AsNO (P3_2) | RS-DDH | calculated smallest direct gap 4.886 eV
barium aluminum bismuth oxide Ba2AlBiO6 (Fm-3m) | r²SCAN | calculated smallest direct gap 0.268 eV
CaSnBr4 (C2/m) | OFR2 | calculated smallest direct gap 2.724 eV
pyrite titania | HSE06 | calculated smallest direct gap 3.318 eV; vs measured: TiO2 (anatase, I41/amd): smallest direct gap 3.5 eV
wurtzite boron nitride, uniaxial strain ε = -1.2% along [1-100] | B3LYP | calculated smallest direct gap 10.42 eV; vs measured: BN (hexagonal layered, P63/mmc): smallest direct gap 6.36 eV (film, 300 K, photocurrent excitation spectroscopy)
ordered In0.5Ga0.5N (Pmc2_1) | GGA-PBEsol | calculated smallest direct gap 0.484 eV; vs measured: In0.5Ga0.5N (alloy, wurtzite, P63mc): band gap 1.75 eV (film, 295 K, optical absorption)
ordered AlAs0.25Sb0.75 (R3m), fixed Ga4AsSb3 cell | HSEsol+SOC | calculated smallest direct gap 0.858 eV
GeH3Cl (germyl chloride) (Cmc2_1), external pressure of 4.5 GPa | evGW@r²SCAN | calculated smallest direct gap 8.098 eV
C2F4 (tetrafluoroethene) (P2_1/c), external pressure of 4 GPa | HSE06+D3 | calculated smallest direct gap 6.915 eV
calcium lanthanum niobium oxide Ca2LaNbO6 (R3), external pressure of 16 GPa | AM05 | calculated smallest direct gap 3.893 eV
NaYSeTe (R3m) | rSCAN | calculated smallest direct gap 2.596 eV
Ba4Te3O (Pm-3m) | HSE06 | calculated smallest direct gap 1.847 eV | hole mass (harmonic mean over directions) 1.234 m_e | shear modulus (Hill average) 19.95 GPa | Young's modulus (Hill average) 49.88 GPa | elastic constant C11 76.46 GPa | elastic constant C12 11.69 GPa